Simulation summary

Formula & Space group & System & lab value & Theory & Remark & Theoretical electronic band gap [eV] \\
\hline
Rb4IrO4 & I4/m & (100) surface, 16.3 Å film & - & r2SCAN+D3(BJ)-ATM & not the ground state & 0.3 \\
AgSCO3F3 & R-3 & free-standing 2D crystal, 2 layers & - & r2SCAN+D3(BJ) & - & 3.3 \\
SrIrCoO6 & P312 & - & - & DFT-r2SCAN & - & 0.0 \\
Co4PtNi8 & C2/m & (001) slab, 10.2 Å film & - & DFT-HSE06 & - & 0.0 \\
WMoS4 & Cm & - & WMoS4 (alloy, P63/mmc): band gap 1.4 eV (photoluminescence at ambient conditions) & GLLB-SC & - & 1.4 \\
PdAuAl4 & P4/mmm & (101) slab, 6.9 Å film & - & DFT-HSE06 & - & 0.0 \\
MgCdSSe & Pmc2_1 & - & - & DFT (LDA) & - & 1.6 \\
CuNi3Sn2Sb & Cm & (010) surface, 8.0 Å film & - & DFT-HSE06 & - & 0.0 \\
V12GaCoRh2 & Fm-3 & - & - & DFT-PBEsol & - & 0.0 \\
MoCoGa & F-43m & (110) slab, 7.9 Å film & - & DFT-PBEsol & - & 0.0 \\
In3B2P2As3 & Imm2 & - & - & DFT-HSE06 & - & 0.3 \\
CaRh2GaSi & I4mm & (100) surface, 4.1 Å film & - & DFT-HSE06 & - & 0.0 \\
MgSb2F8 & C2/m & - & - & HSE06+D3 & - & 6.1 \\
SrCaMnBiO6 & Cm & - & - & TASK & - & 0.0 \\
SrMgZn2Ge2 & P-3m1 & (11-20) slab, 4.3 Å film & - & r2SCAN+SOC & - & 0.0 \\
Au5Al & - & (10-10) film, about 13 Å thick ({11-20} on the underlying hexagonal axes), with Hg for the outermost Au & - & HISS & - & 0.0 \\
Sc3ZnAl2 & P4/mmm & - & - & DFT-HSE06 & - & 0.0 \\
B2PN & Amm2 & - & - & M06-SX & - & 1.1 \\
Mg2CoIrSn2 & P-4m2 & - & - & PBEsol+DMFT & - & 0.0 \\
CsRbHCl & R3m & (11-20) slab, 9.1 Å film & - & DFT-HSE06 & - & 3.5 \\
CaMnSb2 & P4/nmm & - & - & DFT-r2SCAN & not the ground state & 0.0 \\
KTlO2 & R-3m & (11-20) slab, 6.9 Å film & - & LAK & - & 1.9 \\
LiMnZrS4 & Imma & - & - & DFT-HSE06 & - & 0.0 \\
NpO & Fm-3m & - & - & MS-PBEl & doubtful & 0.0 \\
MgZr & P4/nmm & (100) surface, 9.2 Å film & - & DFT-HSE06 & - & 0.0 \\
Fe5Pt & R-3m & (11-20) slab, 3.9 Å film & - & DFT-HSE06 & not the ground state & 0.0 \\
Ca2AuO2Br & R-3m & (11-20) surface, 5.7 Å film & - & GW (G0W0 from PBE) & - & 4.3 \\
Au2Al2STe3 & P1 & - & - & DFT-HSE06 & - & 1.9 \\
KCa2BiO5 & Immm & - & - & DD-RSH-CAM & - & 4.7 \\
Pd2InGa & P4/mmm & (110) slab, 4.3 Å film & - & DFT-HSE06 & - & 0.0 \\
TiTa3NbC4 & Cm & - & - & DFT-HSE06 & - & 0.0 \\
La6RuSn2 & P-62m & - & - & DFT-HSE06 & - & 0.0 \\